{"compound": "monoclinic Ca2OsSi2", "space_group": "C2/m, No. 12", "method": "r²SCAN", "bulk elastic modulus [GPa]": 70}
{"compound": "orthorhombic Li2FeAlO4", "space_group": "C2221, No. 20", "method": "r2SCAN+U", "bulk elastic modulus [GPa]": 92}
{"compound": "paramontroseite VO2", "method": "r²SCAN", "bulk elastic modulus [GPa]": 90, "lab value": "VO2 (monoclinic M1, P21/c): bulk modulus 194 GPa (single crystal, 300 K, single-crystal XRD equation of state)"}
{"compound": "orthorhombic LiSr2NH2", "space_group": "Pnma, No. 62", "method": "r²SCAN", "bulk elastic modulus [GPa]": 35}